DFT results

Formula	Symmetry	Case	experiment	Method	Remark	Result
orthorhombic SrPbTi₂O₆	Pmm2	-	-	SevenNet-l3i5 (machine-learned potential)	-	bulk elastic modulus 53 GPa
akimotoite (magnesium metasilicate)	-	-	formation enthalpy = -1509 kJ/mol, or -3.128 eV/atom (akimotoite, 298 K)	MACE-MPA-0+D3(BJ) (machine-learned potential)	-	heat of formation -2.98 eV atom⁻¹
MgZnSnSe4	I-4	+1.5% shear strain between [001] and [100]	-	DFT (PBEsol)	-	calculated smallest direct gap 1.173 eV
tetragonal tin dioxide	P4₂/nmc	-	SnO2 (P42/mnm): volume = 11.92 Å³/atom (diffraction)	r2SCAN+SOC	-	cell volume per atom 11.4 Å³/atom
monoclinic GeSiN₂O	Cm	-1.5% biaxial strain in the (100) plane	-	DFT (PBEsol)	-	lattice parameter a 10.19 angstrom; b-axis length 2.939 angstrom; c-axis length 4.708 angstrom; density 3.825 g/cm³; ⟨d_NN⟩ 1.701 angstrom; min. Ge–1NN distance 1.767 angstrom
PbSn3O4	Cm	at 2 GPa	-	rev-vdW-DF2	-	lattice parameter a 4.987 angstrom; b-axis length 4.698 angstrom; c-axis length 11.67 angstrom; density 7.617 g/cm³; ⟨d_NN⟩ 2.166 angstrom; min. Sn–1NN distance 2.115 angstrom
triclinic YGaAl₆O₁₂	P1	-	-	r2SCAN meta-GGA	-	conduction-band effective mass 0.39 m₀
CdI2-type hafnium disulfide	-	+3% biaxial strain in the (0001) plane, other dimensions held	unstrained HfS2 (1T, CdI2-type, P-3m1): band gap = 1.99 eV (300 K, optical absorption)	HSE06@PBE	-	calculated band gap 2.02 eV
tetragonal CaOsO₃	I4/mcm	-	-	DFT (PBE)	without LO-TO splitting	highest-frequency Γ mode without LO–TO splitting 813 cm^-1
monoclinic Ba₃Cd₂As₄	C2/m	on the lattice of Ba3Zn2As4	-	DFT (PBE)	-	⟨d_NN⟩ 2.869 angstrom; average nearest-neighbor distance at the 4-coordinate Cd site 2.766 angstrom
MoReS₄	-	atomically thin sheet, +0.8% biaxial strain in its plane	-	DFT (PBE)	-	⟨d_NN⟩ 2.396 angstrom; out-of-plane distance between the outermost atoms 3.229 angstrom; min. Mo–1NN distance 2.407 angstrom; longest center-to-vertex distance in the Mo coordination polyhedron 2.470 angstrom
PtNi2	I4/mmm	on the lattice of PtCu2	-	DFT-LDA	-	calculated band gap 0.00 eV